First-principles data

* Cl8HfZr (P2): SevenNet-0+D3(BJ) (machine-learned potential) mean atomic volume 26.7 Å³ per atom
* zinc tin trioxide (Cm): PBEsol (remark: doubtful) mean density of states in a window of roughly ±0.2 eV centred on EF 0.046 states/eV per atom
* As4GaIn3 (Amm2), at 8 GPa: PBEsol0 calculated direct gap Eg,dir 1.462 eV; vs observed: As4GaIn3 (alloy, F-43m) at ambient pressure: band gap = 0.57 eV (13 K, photoluminescence)
* elemental antimony (Im-3m): AM05 mean density of states in a window of roughly ±0.2 eV centred on EF 0.596 states/eV per atom, Fermi velocity averaged over the Fermi surface 14.67 10⁵ m/s
* CdI2, sheet, +1% biaxial strain in its plane: MACE-MPA-0 (machine-learned potential) lowest zone-center optical phonon frequency (negative if imaginary) 43.42 cm^-1
* Mg2Zn2S3Se (P3m1), +0.8% biaxial strain in the (0001) plane: HSE06 calculated energy gap 3.07 eV
* ZnTe (F-43m): r2SCAN calculated energy gap 1.79 eV; vs observed: band gap = 2.28 eV (zincblende, 300 K)
* Al2Ga3InN6 (Cm): HSE06@PBE calculated direct gap Eg,dir 3.054 eV
* Se4TeTi (Cmmm), at 1.5 GPa: optB86b-vdW mean density of states in a window of roughly ±0.2 eV centred on EF 0.304 states/eV per atom
* Cu3Ni2 (C2/m), -1% (001) biaxial strain: EAM (force field) E(ε) − E(0) 1.637 meV atom⁻¹, average in-plane stress (tensile positive) -2.303 GPa
* GeO4Si (C2221): PBEsol lattice parameter along the a axis 7.065 Å, cell length b 7.070 Å, c 7.007 Å, mass density 3.126 g/cm3, average distance from each atom to its closest neighbor 1.648 Å, shortest bond length from Si to its first coordination sphere 1.628 Å
* AlCoCuW (P4mm), +2% uniaxial strain parallel to [100]: PBEsol mean density of states in a window of roughly ±0.2 eV centred on EF 0.561 states/eV per atom, Fermi velocity averaged over the Fermi surface 3.580 10⁵ m/s, E(ε) − E(0) 2.525 meV atom⁻¹, tension-positive uniaxial stress 3.201 GPa
* hexagonal yttrium disilicide: LDA mean atomic volume 18.1 Å³ per atom; vs observed: volume = 17.71 Å³/atom (diffraction)
* NaFeO2 (C2/m), -1% biaxial strain in the (100) plane: LDA+U maximum spin magnetic moment on a single atom 4.141 Bohr magnetons; vs observed: unstrained NaFeO2 (β, Pna21): ordered moment = 4.2 μB (for Fe, 290 K)
* cubic rubidium calcium tribromide: WC electron effective mass 0.35 m0
* Ta3Li (Pm-3n): PBE (remark: doubtful: it includes the strain energy of another functional's geometry) heat of formation 0.44 eV atom⁻¹
* BiSbSeTe2 (R3m), +1.2% (0001) biaxial strain: PBE+D3(BJ) lattice parameter along the a axis 4.295 Å, c 29.11 Å, mass density 7.122 g/cm3, average distance from each atom to its closest neighbor 3.029 Å, shortest bond length from Sb to its first coordination sphere 3.005 Å, maximum first-shell Sb–neighbour separation r_max 3.022 Å
* AsBrCaZn (R3m): PBEsol mass density 3.265 g/cm3, average distance from each atom to its closest neighbor 2.563 Å, lattice parameter along the a axis 4.766 Å, c 20.19 Å, Ca-site bond length averaged over the 3 nearest neighbours 2.791 Å
* InGa3Se2S2 (P3m1), +3% biaxial strain in the (0001) plane, other dimensions held: PBE+D3(BJ) calculated direct gap Eg,dir 0.461 eV
* HfTiMo2 (P2/m), at 4.5 GPa: PBEsol mean density of states in a window of roughly ±0.2 eV centred on EF 1.066 states/eV per atom
* CGeSiSn (Cm), -0.75% (001) biaxial strain: r2SCAN mean atomic volume 18.1 Å³ per atom
* sodium octafluoroprotactinate (I4/mmm), +2.4% uniaxial strain parallel to [001]: r2SCAN+rVV10 E(ε) − E(0) 2.205 meV atom⁻¹, tension-positive uniaxial stress 2.251 GPa
* GeSi3 (Cm), -0.75% uniaxial strain parallel to [100]: MACE-MPA-0 (machine-learned potential) mean atomic volume 21.0 Å³ per atom
* Ga2In2PSb3 (R3m): PBE (remark: doubtful: it includes the strain energy of another functional's geometry) heat of formation -0.08 eV atom⁻¹
* Al2SeTe (R3m): LDA hole effective mass (harmonic mean over directions) 0.306 m0, VRH shear modulus G 16.78 GPa, Young's modulus (Voigt–Reuss–Hill average) 42.16 GPa, c11 86.94 GPa, c12 22.45 GPa
* wurtzite gallium monophosphide: GFN1-xTB (tight binding) VRH shear modulus G 38.60 GPa, Young's modulus (Voigt–Reuss–Hill average) 97.64 GPa, c11 125.1 GPa, c12 47.27 GPa, c13 32.74 GPa, c33 146.7 GPa; vs observed: GaP (F-43m): shear modulus = 56.5 GPa, Young's modulus = 142 GPa
* CdHg2Zn3S6 (Cm): PBE+D3 heat of formation -0.60 eV atom⁻¹
* silver hydrogen difluoride (R-3m), at 4 GPa: PBEsol mass density 5.509 g/cm3, average distance from each atom to its closest neighbor 1.453 Å, shortest bond length from F to its first coordination sphere 1.136 Å, maximum first-shell F–neighbour separation r_max 1.136 Å, ΔV/V0 -20.50 %
* TiCo2Ta (P4/mmm), +3.6% shear strain between [001] and [110]: PBE magnetization M 0.00 μB/atom
* HfN2Ti (P-6m2): PBEsol mean density of states in a window of roughly ±0.2 eV centred on EF 0.267 states/eV per atom
* bismuth sulphide, atomically thin sheet, +2% equibiaxial in-plane strain: r2SCAN lowest zone-center optical phonon frequency (negative if imaginary) 27.17 cm^-1
* Se5TaV (Pm): HSE03 calculated direct gap Eg,dir 0.763 eV